Task: estimate the r²SCAN+D3(BJ) result for BeSe (P4/nmm) (uniaxial [100] strain of -1%).
Answer: volume per atom 18 Å3/atom

Q: What does SG4 give for Li₂Te (P6₃/mmc)?
A: The volume per atom is 22 Å3/atom.
Experiment gives Li2Te (Fm-3m) a volume of 22.93 Å³/atom (diffraction).

Task: estimate the PET-OMAD-S (machine-learned potential) result for D019 MoRh₃ (P6₃/mmc).
Answer: volume per atom 14 Å3/atom
In the lab, it shows a volume of 14.02 Å³/atom (diffraction).

Task: estimate the MACE-MPA-0 (machine-learned potential) result for LaGe₂ (R3̄m).
Answer: volume per atom 26 Å3/atom

Task: estimate the DFT (PBEsol) result for Ca₄GeTe₅ (I4).
Answer: volume per atom 30 Å3/atom

Task: estimate the DFT (r2SCAN) result for SiSe2 (I-42d).
Answer: volume per atom 26 Å3/atom
Experiment gives SiSe2 (Ibam) a volume of 28.28 Å³/atom (diffraction).

Q: What does SOGGA give for LaAgZnSb₂ (P3m1)?
A: The volume per atom is 26 Å3/atom.

Task: estimate the DFT (r2SCAN) result for Y2Ge2O7 (C2/m).
Answer: volume per atom 14 Å3/atom
Measurements on Y2Ge2O7 (P43212) find a volume of 13.01 Å³/atom (295 K, diffraction).

Q: What does DFT (r2SCAN) give for TlInBi₂S₄ (R3̄m) (2/2 superlattice)?
A: The volume per atom is 27 Å3/atom.

Task: estimate the DFT (PBEsol) result for Nb₃MoCo₂ (Fmm2).
Answer: volume per atom 15 Å3/atom

Q: What does PET-MAD-S 1.6 (machine-learned potential) give for half-Heusler ZrPdSn ((111) biaxial strain, ε = +1%)?
A: The volume per atom is 22 Å3/atom.
Experiment gives unstrained ZrPdSn (F-43m) a volume of 21.05 Å³/atom (diffraction).

Task: estimate the DFT (PBEsol) result for Cu3Y3SeS5 (P31m).
Answer: volume per atom 23 Å3/atom

Task: estimate the PET-OMat-S (machine-learned potential) result for ordered In₀.₂Al₀.₈P (Imm2).
Answer: volume per atom 22 Å3/atom

Q: What does DFT (PBEsol) give for Li₃ClI₂ (Imm2)?
A: The volume per atom is 27 Å3/atom.

Task: estimate the AM05 result for RbAsCl₃F (P1).
Answer: volume per atom 32 Å3/atom

Q: What does vdW-DF-cx give for VWCN (P3m1) (uniaxial [112̄0] strain of -0.8%)?
A: The volume per atom is 9 Å3/atom.

Q: What does r²SCAN+rVV10 give for GeO (Imm2) (external pressure of 4 GPa)?
A: The volume per atom is 16 Å3/atom.

Task: estimate the PET-OMat-S (machine-learned potential) result for Hf₃Zn₂Sn (P4/mmm).
Answer: volume per atom 19 Å3/atom

Task: estimate the GAM result for RbBaSb (P63/mmc).
Answer: volume per atom 44 Å3/atom

Q: What does DFT (PBEsol) give for ordered Hf₀.₅Zr₀.₂₅Ti₀.₂₅O₂ (Cmm2) ((001) biaxial strain, ε = -1.2%)?
A: The volume per atom is 12 Å3/atom.

Q: What does HISS+SOC give for HfNbRh₆ (P4/mmm)?
A: The volume per atom is 14 Å3/atom.

Q: What does DFT (PBEsol) give for Ta2WMoP4 (Amm2)?
A: The volume per atom is 15 Å3/atom.

Task: estimate the vdW-DF-C09 result for LiSnAs (P3m1).
Answer: volume per atom 24 Å3/atom

Q: What does SevenNet-0 (machine-learned potential) give for VMo₂ (Cmcm) (remark: doubtful: it relaxed to a cell whose proportions differ from the given one's by over 8%)?
A: The volume per atom is 15 Å3/atom.